First-principles data

Formula & Space group & System & Theory & Remark & Result & observed \\
\hline
Zn₂Be₂STe₃ & R3m & - & HSE06 hybrid DFT & - & K_0 59 GPa & - \\
tetragonal InTe & - & -1.6% biaxial strain in the (100) plane & r2SCAN+SOC & - & cell volume per atom 33 Å3/atom & unstrained InTe (Fm-3m): volume = 29.22 Å³/atom (diffraction) \\
Fe₆W₂SiGe₃ & I4mm & - & r2SCAN meta-GGA & doubtful: a missing or small moment may come from starting with too little spin, or none & heat of formation 0.2 eV/atom & - \\
YbKBr₃ & Pm-3m & - & DD-PBE0 & 4f levels left out & calculated lowest direct bandgap 6.739 eV & - \\